First-principles data

With DFT (LDA), we obtain for Sr3Al2Si2 (Immm, orthorhombic) a density of electronic states g(E) within roughly 0.4 eV on either side of the Fermi level of 0.367 states/eV per atom.
With HSE06+D3(BJ), we obtain for a S_{Ta} (q = 0) center (site 1 of 2) in Ta2MoVS8 (Pmm2, orthorhombic) (pure-element reservoirs, 24-atom supercell) (remark: doubtful: it includes the strain energy of another functional's geometry) an energy of formation of 6.18 eV.
Calculations on Co5Ni3B4 (Amm2, orthorhombic) with MACE-MPA-0 (machine-learned potential) yield a VRH shear modulus G of 107.8 GPa, a polycrystalline Young's modulus (Hill) of 282.2 GPa, a Poisson's ratio (Hill) of 0.308, a vL (polycrystal) of 6.898 km/s, a transverse acoustic velocity vT in polycrystalline form of 3.632 km/s and a Debye temperature derived from elastic moduli of 587.9 K.
Calculations on the (11-20) surface of FePt2Ni2 (R3m) (6.6 Å film) with r²SCAN+rVV10 yield a density of electronic states g(E) within roughly 0.2 eV on either side of the Fermi level of 0.687 states/eV per atom, a spin polarization around the Fermi energy of -53.18 % and a largest on-site spin moment of 3.320 μ_B.
Calculations on the (010) surface of Cr2Ag2SbS6 (C2/m) (5.4 Å film) with hybrid DFT (HSE06) yield an electron affinity (EA) of 4.63 eV.
With r²SCAN+rVV10, we obtain for a Cu_{Co} center in W2IrCo (P4/mmm, tetragonal) (site fraction 1/8) a density of electronic states g(E) within roughly 0.4 eV on either side of the Fermi level of 0.510 states/eV per atom.
Calculations on the (101) surface of CaCo2Sn2 (I4/mmm) (3.9 Å film) with PBEsol+SOC yield a magnetic moment of 0.40 μ_B/atom.
Calculations on Al2InSb3 (Cmc21) with DFT (r2SCAN) yield a bulk modulus of 52 GPa.
Calculations on the HfRhPdSn(110) surface (F-43m, cubic) (film thickness 6.9 Å) with hybrid DFT (HSE06) yield an electron work function of 4.12 eV.
With hybrid DFT (HSE06), we obtain for the In4SbTe3(100) surface (I4/mmm, tetragonal) (film thickness 15.3 Å) (remark: doubtful) a density of electronic states g(E) within roughly 0.2 eV on either side of the Fermi level of 0.338 states/eV per atom.
With rVV10, we obtain for a Pt_{Sb} center (3-fold site) in Sb2AsS2 (C2/m, monoclinic) (site fraction 1/12) a ΔE_sub of 0.96 eV.
Calculations on ScPdGa (P-6m2, hexagonal) with r²SCAN+SOC (remark: doubtful: it includes the strain energy of another functional's geometry) yield an E_f of -0.86 eV atom⁻¹.
Calculations on a neutral K-on-Rb antisite in Rb2KAg3Sb2 (R-3m) (32-atom cell) with r²SCANh yield a calculated max. energy gap near EF of 1.937 eV and a calculated energy of the lowest unoccupied state relative to the highest occupied state of 1.937 eV.
Calculations on the MgCd3Zn2S6(10-10) surface (P31m, trigonal) (film thickness 6.0 Å) with r²SCAN+D4 yield an electron affinity (EA) of 3.58 eV.
With DFT (r2SCAN), we obtain for a Cd_{Au} center (next to 6 Ag and 6 Au) in Au7Ag2 (P-31m, trigonal) (site fraction 1/21) (remark: doubtful) a density of electronic states g(E) within roughly 0.4 eV on either side of the Fermi level of 0.280 states/eV per atom.
With DFT-PBEsol, we obtain for MgGa2Se4 (P-42m) a calculated band gap of 1.21 eV. Experimentally, MgGa2Se4 (defect chalcopyrite-like, tetragonal, I-4) has a band gap of 2.96 eV (powder, 300 K, UV-Vis-NIR diffuse reflectance).
Calculations on the (001) surface of FrCdI3 (C2/m) (12.2 Å film) with hybrid DFT (HSE06) yield a surface energy of 0.04 J/m².
With vdW-DF3-opt1, we obtain for LaY3Ag2 (P4/mmm, tetragonal) a density of electronic states g(E) within roughly 0.2 eV on either side of the Fermi level of 1.171 states/eV per atom.
Calculations on the Ti4FeZn(101) surface (P4/mmm, tetragonal) (film thickness 11.3 Å) with DFT-PBEsol yield a nearest-neighbor distance averaged over all atoms of 2.572 Å, a film thickness (nucleus to nucleus) of 10.35 Å and a shortest interatomic distance of 2.255 Å.
Calculations on the Au3Ag8(100) surface (C2/m, monoclinic) (film thickness 8.7 Å) with AM05 (remark: doubtful: it includes the strain energy of another functional's geometry) yield a surface energy of 1.34 J/m².
Calculations on Au3Ag7 (C2/m, monoclinic) with EAM (force field) (remark: without LO-TO splitting) yield a highest-frequency Γ mode without LO–TO splitting of 170 1/cm.
Calculations on Cd3STe2 (Imm2) with DFT-PBEsol yield a volume of 30.9 Å3/atom.
Calculations on FeCu3O6 (Cmmm, orthorhombic) with HSE12s (remark: not the ground state) yield a density of electronic states g(E) within roughly 0.4 eV on either side of the Fermi level of 0.084 states/eV per atom, a spin polarization around the Fermi energy of 99.77 % and a largest on-site spin moment of 3.680 μ_B.
Calculations on a neutral C interstitial in Fe6GeSi (P4/mmm) (32-atom cell, from the pure elements) with DFT (r2SCAN) (remark: doubtful: it includes the strain energy of another functional's geometry) yield an energy of formation of 2.40 eV.